crystal & symmetry & case & functional & result & experiment \\
\hline
SrIn2O4 & Pnma & -0.8% biaxial strain in the (001) plane & HSE06 & computed smallest direct gap 3.609 eV & unstrained SrIn2O4 (tunnel structure, Pnma): band gap 3.6 eV \\
SrGaP & P4/nmm & on the lattice of SrSnP & PBEsol & lowest optical phonon at the zone centre (negative if imaginary) -53.67 cm⁻¹ & - \\
Fr2CuAgS4 & Amm2 & - & r2SCAN & energy of formation -0.61 eV/atom & - \\
CsLiSnF6 & P312 & - & PBEsol & energy of formation -2.76 eV/atom & - \\
rutile MgF2 & P42/mnm & - & TPSSh & computed band gap 8.61 eV & band gap 12.0 eV \\
tetragonal barium dioxide & - & uniaxial strain ∥ [110]: -1.5% & r2SCAN+D4 & volume 16.3 Å³/atom & unstrained BaO2 (I4/mmm): volume 16.52 Å³/atom (diffraction) \\
PtTi2W & Fm-3m, #225 & - & HSE06 & energy of formation -0.59 eV/atom & - \\
FPdSe2 & C2221, #20 & uniaxial strain ∥ [100]: +1% & LDA & density of states within about 0.2 eV of the Fermi level 0.530 states/eV per atom & - \\
germanium(II) sulfide (GeS) & P4/nmm, #129 & - & LDA & volume 18.5 Å³/atom & GeS (Pnma): volume 20.54 Å³/atom (diffraction) \\
AsAuCs2 & Cmcm, #63 & ε_biax = +1.5% in the (001) plane & r2SCAN & energy relative to the unstrained cell 1.797 meV/atom; mean in-plane stress, positive in tension 0.502 GPa & - \\
Br6CdInRb & P312, #149 & - & r2SCAN & volume 36.9 Å³/atom & - \\
ScZrW4 & F-43m & -1.5% biaxial strain in the (111) plane & PET-OMAD-S (machine-learned potential) & energy relative to the unstrained cell 8.416 meV/atom; mean in-plane stress, positive in tension -5.065 GPa & - \\
Ba3O7Sc2 & I4/mmm, #139 & - & optB86b-vdW & density of states within about 0.4 eV of the Fermi level 0.960 states/eV per atom & - \\
CdPbSb4Sn2 & I-4, #82 & ε_biax = +1.6% in the (001) plane & HSE06 & volume 38.2 Å³/atom & - \\
Au3Y2Zn & R-3m, #166 & - & r2SCAN & volume 20.3 Å³/atom & - \\
V3W5 & Im-3m, #229 & - & PET-MAD-S 1.6 (machine-learned potential) & shear modulus (Hill average) 93.56 GPa; Young's modulus (Hill average) 244.9 GPa; elastic constant C11 339.5 GPa; elastic constant C12 150.7 GPa; elastic constant C44 93.01 GPa; Poisson's ratio (Hill average) 0.309 & - \\